First-principles data

Crystal & Space group & lab value & Theory & Bulk modulus [GPa] \\
\hline
Cd4Se3S & I-42m & - & r2SCAN meta-GGA & 54 \\
TaW2B & Cmcm & - & r2SCAN meta-GGA & 297 \\
MnGeO4 & Pmn2_1 & - & r2SCAN meta-GGA & 253 \\
Ag2SiTe3 & Cc & - & r2SCAN meta-GGA & 43 \\
Ge2SeCl2 & R3m & - & r2SCAN+D4 & 19 \\
LiGe & Cmcm & - & DFT (PBEsol) & 41 \\
CsKNaAlH2F4 & I-4m2 & - & r2SCAN+rVV10 & 43 \\
BaNb2O4 & Pmmn & - & r2SCAN+rVV10 & 156 \\
zinc-blende BP & F-43m & bulk modulus 173 GPa (zinc blende, elastic measurements) & r2SCAN meta-GGA & 169 \\
InGaO3 & R3c & - & r2SCAN meta-GGA & 186 \\
MgAlIrS4 & Imma & - & r2SCAN meta-GGA & 100 \\
La9Al5S21 & R3 & - & r2SCAN meta-GGA & 59 \\
Hf2Zr3Pt3 & P63/mcm & - & r2SCAN meta-GGA & 159 \\
V2O5 & P4/n & V2O5 (Pmmn): bulk modulus 50 GPa & r2SCAN+U & 31 \\
PbGeAsO6 & P312 & - & r2SCAN+rVV10 & 151 \\
NaGeB3 & Pnnm & - & r2SCAN meta-GGA & 100 \\
NiCr2O7 & P21/c & - & r2SCAN+U & 14 \\
ZnAs2Cl2 & R-3m & - & r2SCAN+D4 & 25 \\
Sr4BeSi3B2O14 & P1 & - & r2SCAN meta-GGA & 124 \\
BaEuF4 & P2_1/m & - & r2SCAN meta-GGA & 66 \\
alpha-MnTe & - & bulk modulus 54 GPa & r2SCAN+rVV10 & 56 \\
Fe5Co2 & R-3m & - & r2SCAN meta-GGA & 196 \\
ordered Hf0.2Ti0.8N & I4/m & - & r2SCAN meta-GGA & 285 \\
Rh3SnGe2 & P-62m & - & r2SCAN meta-GGA & 163 \\
AlMoO4 & Cmmm & - & r2SCAN+U & 246 \\
BiCdO3 & R3 & - & r2SCAN meta-GGA & 134 \\
Ti4Al7B24 & P6mm & - & r2SCAN meta-GGA & 210 \\
eta-Ti4Zn2N & - & - & r2SCAN meta-GGA & 156 \\
TlSbO2 & Cc & - & r2SCAN meta-GGA & 12 \\
Li3MgUO4N & Cm & - & r2SCAN meta-GGA & 107 \\
Hf4BeB7 & P-6m2 & - & r2SCAN meta-GGA & 239 \\
SrBe4ZrO7 & P6_3mc & - & r2SCAN meta-GGA & 194 \\